## NiAgZn4, (100) slab, ~13 Å thick ({001} of the parent tetragonal lattice), outermost Zn replaced by Li
PBEsol results
N(E) within ~0.2 eV of E_F: 0.343 states/eV per atom

## BaAgSeF (space group P4/nmm), (100) surface, 4.3 Å film
PBEsol results
ionisation energy: 4.17 eV

## V9Ir (space group C2/m, monoclinic), (1 0 0) facet, t_film = 12.0 Å
LDA results
N(E) within ~0.2 eV of E_F: 1.340 states/eV per atom

## Mg3Rh2Cu (space group P4/mmm, tetragonal), (1 1 0) facet, t_film = 8.9 Å
r²SCAN results
N(E) within ~0.2 eV of E_F: 0.475 states/eV per atom

## ordered Mg0.4Cd0.6Te (space group Cm, monoclinic)
WC results
theoretical largest energy gap near the Fermi level: 1.150 eV
theoretical energy gap between occupied and unoccupied states: 1.150 eV
experiment: Mg0.4Cd0.6Te (alloy, F-43m): band gap 2.35 eV (film, 5 K)

## NbCoB2 (space group Pnma, orthorhombic), (0 1 0) facet, t_film = 4.7 Å
r²SCAN results
vacuum work function: 4.53 eV

## Rb2PtBr2I4 (space group I4/mmm), Se substituting for Br, 1 in 8
HSE06 results
remark: doubtful: the cell's symmetry or starting geometry may have kept it from a lower structure
theoretical largest energy gap near the Fermi level: 0.943 eV
theoretical energy gap between occupied and unoccupied states: 0.943 eV

## Zr3C2S (space group P63/mmc), neutral Zr vacancy (3-fold site), 48-atom cell
revTPSS results
N(E) within ~0.4 eV of E_F: 0.209 states/eV per atom